First-principles data

Co4 Ni1 Si5 in P4/m, #83
functional: PBEsol
calculated band-gap energy: 0.00 eV

Co1 Pu2 in P-62m, #189
functional: r2SCAN
remark: doubtful: it relaxed to a cell whose proportions differ from the given one's by over 8%
average volume per atom: 22.0 Å³/atom

InAl4AsPSb3 in P1, P1 order with 80% unlike pairs
functional: HSE06
crystallographic density D_x: 4.289 g/cm³
average nearest-neighbor distance: 2.528 Å
unit-cell parameter a: 7.308 Å
cell parameter along the b axis: 8.477 Å
c lattice constant: 9.497 Å

Cd1 Te1 in P42/mnm, #136, shear strain of +3.38% between the [001] and [110] directions
functional: BLYP
m_h* (harmonic average over directions): 0.198 m₀
experiment: unstrained Cd1 Te1 (F-43m): hole mass 0.63 m_e

stannite-type Cu2ZnGeSe4, uniaxial strain ε = +3% along [110]
functional: GAM
total energy per atom referenced to zero strain: 4.000 meV atom⁻¹
uniaxial stress σ (positive in tension): 1.846 GPa

PtCo2PdNi4 in P-4m2
functional: EAM (force field)
remark: without LO-TO splitting
highest-frequency Γ mode without LO–TO splitting: 282 cm^-1

NbRu2Li in Fm-3m, on the lattice of NbRu2Zn
functional: r2SCAN
DOS near E_F (about ±0.2 eV): 0.835 states/eV per atom
⟨v_F⟩: 3.872 10⁵ m/s
shear modulus (VRH average): 59.30 GPa
modulus of elasticity (Hill average): 159.1 GPa
second-order elastic constant C11: 255.6 GPa
second-order elastic constant C12: 123.5 GPa

Cd1 Li2 Tl1 in F-43m, #216
functional: PET-OMAD-S (machine-learned potential)
remark: without LO-TO splitting
highest-frequency Γ mode without LO–TO splitting: 297 cm^-1

dimorphite (As4S3) in Pnma, -0.5% biaxial strain in the (001) plane
functional: DD-r2SCANH
calculated band-gap energy: 3.53 eV

Hg2GeTe4 in I-4, -3% biaxial strain in the (100) plane, other dimensions held
functional: PBEsol
calculated lowest direct bandgap: 0.167 eV
experiment: unstrained Hg2GeTe4 (I-4): band gap 0.4 eV (polycrystal, Goldsmid-Sharp estimate from the measured Seebeck maximum)

B2 PdCu
functional: LDA
bulk modulus B: 213 GPa

Zr2PdSi2 in Immm, +1% uniaxial strain along [010]
functional: r2SCAN
DOS near E_F (about ±0.2 eV): 0.566 states/eV per atom
total energy per atom referenced to zero strain: 1.087 meV atom⁻¹
uniaxial stress σ (positive in tension): 2.074 GPa